orthorhombic ZrCrSb [Pnma]; r²SCAN; total magnetic moment per atom 0.00 μ_B/atom
LaSiNbO6 [P-31c]; PBEsol; minimum optical phonon frequency ω_min at the Γ point (imaginary modes negative) 84.56 cm-1; average electronic part of the relative permittivity 4.465; orientationally averaged refractive index in the long-wavelength limit 2.113; birefringence Δn (n_e − n_o) -0.120
rhombohedral YCoF₆ [R-3], on the lattice of InCoF6; PBEsol (remark: doubtful: the average over energy may be far from the value at the Fermi level itself, and can even change the other way); DOS within ~0.2 eV of E_F 0.857 states/eV per atom
Hg3Zn3S4Se2 [P3m1], +1.5% uniaxial strain along [11-20]; B3PW91; calculated direct band gap 1.017 eV
CdSn₅O₆, sheet; LDA (remark: doubtful); E_vac − E_VBM 5.08 eV
In2GeS [Cm]; r²SCAN; average volume per atom 28.2 Å³ per atom
tetragonal Al₂Se₃ (aluminum selenide) [I4₁md]; TASK; electron effective mass 0.39 m_0
hexagonal YTe (yttrium monotelluride) [P6₃/mmc], on the lattice of ScTe; r²SCAN (remark: doubtful); DOS within ~0.2 eV of E_F 0.365 states/eV per atom
triclinic AuFeClBr₃ [P1]; r²SCANh; total magnetic moment per atom 0.00 μ_B/atom
orthorhombic GeSc₂S₂Te₂ [Imm2], -0.75% uniaxial strain along [010]; r²SCAN; strain-induced change in total energy 0.621 meV per atom; longitudinal stress in uniaxial tension (+) or compression (−) -1.068 GPa
Li2HfF6 [P-31m], at 9 GPa; HSE06; average volume per atom 9.9 Å³ per atom; vs measured: Li2HfF6 (P-31m) at ambient pressure: volume = 11.06 Å³/atom (293 K, diffraction)
Fe3Co4Ge [P4/mmm]; AM05; total magnetic moment per atom 1.74 μ_B/atom
zinc metasilicate ilmenite; r²SCAN; calculated band-gap energy 4.68 eV
SrPdAgAsSb [P4/nmm], on the lattice of SrPdCuAsSb; PBEsol; calculated band-gap energy 0.00 eV
Ru5Co2 [C2/m], spins parallel; AM05; total magnetic moment per atom 0.41 μ_B/atom
W6Si3C2N [P2], -0.5% biaxial strain in the (001) plane; HSE06; DOS within ~0.4 eV of E_F 0.340 states/eV per atom; strain-induced change in total energy 1.168 meV per atom; average in-plane normal stress (+ tensile, − compressive) -2.735 GPa
15R-zinc sulfide, +0.75% shear strain between [1-100] and [11-20]; HSE06; calculated band-gap energy 3.43 eV; vs measured: unstrained ZnS (zincblende, F-43m): band gap = 3.8 eV (direct)
tetragonal Ni₄Cu₂InGa [I4/mmm], on the lattice of Pt4Cu2InGa; r²SCAN; DOS within ~0.2 eV of E_F 0.420 states/eV per atom; highest spin magnetic moment among all atomic sites 0.000 Bohr magnetons
MnFe2Co4Pd2 [P3m1]; PET-OMat-S (machine-learned potential) (remark: without LO-TO splitting); maximum zone-center phonon frequency (no LO-TO splitting) 263 cm-1
tetragonal AsH₄Br [P4/nmm], on the lattice of PH4Br; HSE06+BSE; real part of the complex refractive index at 589 nm with excitonic effects 2.233
rhombohedral MnRh₂Al₄ [R-3m]; PET-OMat-S (machine-learned potential); bulk modulus B_0 140 GPa
tetragonal Sc₅Co₄Sn [P4/mmm]; HSE06 (remark: doubtful: it relaxed to a cell whose proportions differ from the given one's by over 8%); enthalpy of formation -0.54 eV per atom
cubic Ca₈Co [Fm-3m]; LDA; polycrystalline longitudinal sound velocity 4.286 km/s; polycrystalline transverse sound velocity 2.371 km/s; Debye temperature from elastic constants 243.6 K
C12H11Cl3CoN6 [P-1], at 1 GPa; SCAN0; highest spin magnetic moment among all atomic sites 2.689 Bohr magnetons